Simulation summary

| formula | space group | system | theory | remark | result | measured |
|---|---|---|---|---|---|---|
| SiC (polytype 4H, dopant Ga, dopant concentration 10^18/cm³, growth temp. 1900 °C, anion share 0.8) | - | - | VASP (PBEsol) | - | log10 of the holes per cm³ 17.45; acceptor level 0.160 eV; log10 of the compensating charge per cm³ 14.04; log10 of the solubility per cm³ 19.37; supersaturation -0.663 eV | - |
| Cr2 Mg1 Te3 | P63/mmc, hexagonal | - | r²SCAN | - | volume 25 Å³/atom | - |
| Cu1 Te2 Zn1 | I-42d, tetragonal | - | GGA-PBE | - | volume 27 Å³/atom | - |
| B2 C1 Rh2 U1 | I4/mmm, tetragonal | - | r²SCAN | - | calculated band gap 0.0 eV | - |
| HfRh | Pm-3m | no spin | r2SCAN+rVV10 | - | volume 17 Å³/atom | HfRh (Pm-3m): volume 16.80 Å³/atom (diffraction) |
| Ba1 Ge3 Pt1 | I4mm, tetragonal | (100) surface plane | r2SCAN+rVV10 | - | work function 3.7 eV | - |
| ilmenite-type cadmium metastannate | - | - | HSE | - | calculated least direct gap 2.92 eV | band gap 3.07 eV (ilmenite) |
| Pt2 Sc1 Si2 | C2/m, monoclinic | - | GGA-PBEsol | - | formation energy -1.0 eV/atom | - |
| TiB | Pnma | (001) surface | r²SCAN | - | surface energy 3.0 J/m2 | - |
| GaSb:Mg (12% AlSb, [Mg] = 10^19.8 cm⁻³, growth temperature 700 °C, anion share 1) | - | - | VASP (PBEsol with hybrid band edges) | in holes, at the solubility limit | log10 of the doping limit per cm³ 19.46 | - |
| Bi1 Cs3 Te4 | P1, triclinic | - | HSE | - | calculated least direct gap 1.77 eV | - |
| Be1 Cr1 | P4/mmm, tetragonal | - | GGA-PBE | - | formation energy 0.0 eV/atom | - |
| beryllium-doped GaAs containing 50 mol% GaP, with a dopant concentration of 10^18.55 cm⁻³, after growth in 10^−1 bar of hydrogen at 800 °C and anion share 0.57 followed by annealing at 550 °C | - | - | HSE (33% exact exchange) defect and phase energies in mass action | in holes, at the solubility limit | log10 of the doping limit per cm³ 19.37 | - |
| Si: silicon with 2 O and 1 Si added, structure a44df0 | - | - | Our DFT code (PBEsol) | - | energy from the start 0.48 eV | - |
| O6 Sb1 Sr1 Ta1 | P312, trigonal | - | GGA-PBE | - | calculated least direct gap 3.01 eV | - |
| three-coordinate oxygen vacancy neighboring tin and strontium in a 5 nm HfO2 film with a 2.6 nm SiO2 underlayer | - | - | HSE06 defect levels and relaxation energies in a Poisson and trap-rate device model | - | memory window 4.37 V; log10 of the retention time in s 6.50; log10 of the erase time in s -0.699 | - |
| Ca1 Pd1 Si3 | I4mm, tetragonal | (100) surface plane | r²SCAN | - | surface energy 0.9 J/m2 | - |
| Mg1 Se4 Sn1 Zn1 | I-4, tetragonal | - | r2SCAN+rVV10 | - | density 4.73 g/cm³; energy above competing phases 51 meV/atom; cohesive energy 3.34 eV/atom | - |
| Ba2 O6 Sr1 Te1 | C2/m, monoclinic | - | r²SCAN | - | volume 16 Å³/atom | - |
| cubic-phase BN containing 10^19.5 Be atoms/cm³ after growth at 1100 °C with anion share 1 | - | - | Our DFT code (r2SCAN) | - | log10 of the holes per cm³ 18.99; acceptor level 0.174 eV; supersaturation 0.542 eV | - |
| Cu1 In5 Se8 | P-42m, tetragonal | - | r2SCAN+rVV10 | - | density 5.48 g/cm³; energy above competing phases 1 meV/atom; cohesive energy 3.42 eV/atom | - |
| CuGaSe2 grown at 915 °C (anion share 1, Cu share 1) with Na at a doping level of 10^18.6 cm⁻³ | - | - | VASP (PBEsol) | - | log10 of the holes per cm³ 21.05; log10 of the compensating charge per cm³ 19.86; supersaturation -0.357 eV | - |
| B1 Hf3 Sn1 | Pm-3m, cubic | (310) surface plane | r2SCAN+rVV10 | - | surface energy 2.2 J/m2 | - |
| Gd1 Np1 O4 | P4/mmm, tetragonal | - | r2SCAN, with faces that PET-OMat relaxed and DFT didn't | - | formation energy of a 5 nm particle, from slabs that a learned potential alone relaxed -3.492 eV per atom | - |